Simulation summary

Formula  Symmetry  Case  Method  Result  experimental value
Sc$_{3}$In$_{3}$AlN$_{7}$  Cm  neutral N vacancy defect (next to 2 Al, 3 In and 1 Sc), 28-atom host supercell  LDA  calculated largest eigenvalue gap in the neighborhood of the Fermi level 0.630 eV; calculated E$_{gap}$ (HOMO-LUMO) 0.000 eV  -
orthorhombic-II ZrO$_{2}$(001)  -  d$_{slab}$ = 9.7 Å  PBEsol  calculated lowest direct bandgap 3.490 eV  bulk ZrO2 (monoclinic, P21/c): smallest direct gap 5.3 eV (electron energy loss spectroscopy)
HfTa$_{2}$NbO$_{8}$(010)  Imm2  d$_{slab}$ = 10.5 Å  PBE  surface formation energy 0.79 J/m²  -
3R-MoSSe  R3m  -  HSEsol  calculated lowest direct bandgap 2.253 eV  -
alpha-quartz SiO$_{2}$(0001)  P3$_{2}$21  d$_{slab}$ = 5.5 Å  PBE+D3  CBM depth below vacuum 4.65 eV  SiO2 (amorphous): electron affinity 0.9 eV (300 K, approximate)
In$_{6}$P$_{3}$SbAs$_{2}$  P31m  -  r2SCAN+rVV10  speed of sound (longitudinal, polycrystalline) 4.371 km/s; polycrystalline shear wave velocity 2.352 km/s; θ$_{D}$^el 258.3 K  -
Al$_{2}$CTe  R3m  -  SevenNet-0 (machine-learned potential)  lowest zone-center optical phonon frequency (negative if imaginary) 84.54 1/cm  -
TiMoSe4  Pmma  sheet, 2 layers  PBE+D3(BJ)  cleaving energy 0.58 J/m²  -